When the (110) Cs2NiO2 surface (I4/mmm) (film thickness 12.3 Å) is calculated with PBE+U, the CBM depth below vacuum is 1.1 eV.

When the (001) Mg2Ag surface (I4/mmm) (film thickness 20.2 Å) is calculated with WC (remark: doubtful: the k-mesh, or the interpolation on it, may be too coarse), the electronic density of states near the Fermi level (within about 0.2 eV) is 0.284 states/eV per atom.

When Si2N2O (Cmc21) is calculated with PBE0@PBE, the calculated bandgap is 7.1 eV.

We ran PBE on MoGeSi (I4mm) and found that its lattice parameter along the a axis is 3.277 angstrom and its lattice parameter c is 8.084 angstrom.

When the (100) ZnSiO3 surface (C2/m) (film thickness 11.8 Å) is calculated with PBE, the IP is 6.3 eV.

When Cd5ZnP2BiAs (Amm2) is calculated with PBEsol, the average nearest-neighbor distance around Bi (CN = 6) is 2.991 angstrom.

We ran PBE on the neutral V_N defect in BN (I-4m2) (biaxial ε_∥ = -2% on (001), 32 atoms/cell) and found that its total magnetization of the cell is 1 Bohr magnetons and its largest local magnetic moment (spin contribution) is 0.065 Bohr magnetons.

We ran r²SCAN on the Zn_Cd defect in Li2CdGeSe4 (I-42m) (1 in every 5 substituted) and found that its calculated largest eigenvalue gap in the neighborhood of the Fermi level is 1.854 eV and its calculated HOMO-LUMO energy gap ΔE_HL is 1.854 eV. Measurements on undoped Li2CdGeSe4 (Pna21) find a band gap of 2.5 eV (powder, diffuse reflectance).

When Al2AsSb (P3m1) is calculated with PBEsol, the lattice parameter along the a axis is 4.176 angstrom and the lattice parameter c is 6.890 angstrom.

We ran PW91 on hexagonal MoP (remark: doubtful: it includes the strain energy of another functional's geometry) and found that its formation energy per atom is -0.7 eV/atom.

We ran HSE06 on an ultrathin sheet of Hf2ZrTiS8 (P2/m) (thickness 1 layer) and found that its CBM depth below vacuum is 5.2 eV.

When the (11-20) surface of MgZn4S5 (R3m) (5.8 Å film) is calculated with LDA+U (remark: doubtful: it includes the strain energy of another functional's geometry), the specific surface energy is 0.7 J/m^2.